Compound	Space group	Case	Theory	Remark	Result	expt.
Ir2GeSi	No. 129	-	rSCAN	-	average DOS within approximately ±0.2 eV of the Fermi level 0.636 states/eV per atom	-
HgZnSSe	No. 160	ε_biax = +1.5% in the (0001) plane	PBE0	-	calculated lowest direct bandgap 1.461 eV	-
LN-type zinc metatitanate	-	-	r²SCAN	-	ΔE_f -2.67 eV/atom	ZnTiO3 (R-3): formation enthalpy -309.1 kcal/mol (298 K)
RuGe2	No. 12	-	r²SCAN	-	unit-cell parameter a 9.002 Å; b-axis lattice constant 3.091 Å; cell parameter along the c axis 7.682 Å; theoretical density 8.754 g/cm³; average nearest-neighbour interatomic distance 2.490 Å; lattice parameter β (conventional cell) 119.0 deg	-
ZrMn2	No. 227	-	r²SCAN	doubtful	net spin moment 0.92 Bohr magnetons per atom	-
Ba2CaRuSe6	No. 87	+2.4% biaxial (001) strain at constant perpendicular cell length	r²SCAN	-	net spin moment 0.11 Bohr magnetons per atom	-
Ru2NiAl3	P4/mmm	-0.8% uniaxial strain along [001]	MS-B86bl	-	average DOS within approximately ±0.2 eV of the Fermi level 0.553 states/eV per atom; E_strain 0.766 meV atom⁻¹; axial stress under uniaxial loading (tensile positive) -2.017 GPa	-
YCoRuGe2	No. 119	-	AM05	-	calculated VBM–CBM gap 0.00 eV	-
ZrNb2CrC4	No. 160	-	MVS	-	calculated VBM–CBM gap 0.00 eV	-
Lu2Nb2SiO9	No. 12	-	r2SCAN-L	doubtful: it includes the strain energy of another functional's geometry	ΔE_f -3.06 eV/atom	-
Co8Sn	I4/mmm	spins ferromagnetic	LDA	-	net spin moment 1.20 Bohr magnetons per atom	-
PbMg2ZnTe4	No. 25	-	r²SCAN	doubtful	reciprocal of the direction-averaged inverse hole effective mass 0.529 m0	-
MgIr2O6	Cmmm	-	GGA-PBEsol	-	average DOS within approximately ±0.4 eV of the Fermi level 0.499 states/eV per atom; relative energy vs. P42/mnm ordering 27.96 meV atom⁻¹	-
HgWO4	I41/a	-	Hartree-Fock	-	cell volume per atom 13.8 Å³/atom	HgWO4 (C2/c): volume 13.47 Å³/atom (295 K, diffraction)
ScBi2S4	No. 166	-	r2SCAN+rVV10	-	cell volume per atom 23.6 Å³/atom	-
C2H6Zn	No. 14	-	HSE06+D3(BJ)	-	calculated lowest direct bandgap 5.700 eV; reciprocal of the direction-averaged inverse hole effective mass 1.742 m0	-
Pd4CuIn5	No. 156	ε_biax = -2% in the (0001) plane	GGA-PBEsol	-	average DOS within approximately ±0.2 eV of the Fermi level 0.404 states/eV per atom; E_strain 3.476 meV atom⁻¹; mean in-plane stress σ_∥ (positive = tensile) -1.770 GPa	-
OsBi6O12	No. 148	-	LDA	doubtful: it includes the strain energy of another functional's geometry	ΔE_f -1.46 eV/atom	-
LaFeSi3	No. 107	-	MACE-MPA-0 (machine-learned potential)	-	ΔE_f -0.61 eV/atom	-
GdNdO2	No. 166	-	SevenNet-0 (machine-learned potential)	-	elastic tensor component C44 50.18 GPa; polycrystalline Poisson's ratio ν (Hill average) 0.313; longitudinal wave velocity of the polycrystalline aggregate 4.351 km/s; speed of sound (shear waves, polycrystal) 2.269 km/s; elastic-constant Debye temperature T_D 302.1 K	-
NbW3Mo	No. 42	at 4 gigapascals	GGA-PBEsol	-	average DOS within approximately ±0.2 eV of the Fermi level 0.444 states/eV per atom	-
TiMnSe4	No. 10	-	r2SCAN+rVV10	-	cell volume per atom 21.7 Å³/atom	-
Al3B2Sb5	No. 119	-	rVV10	-	calculated VBM–CBM gap 0.20 eV	-
AgCdGaTe3	Cc	-	GGA-PBEsol	doubtful: it relaxed to a cell whose proportions differ from the given one's by over 8%	ΔE_f -0.27 eV/atom	-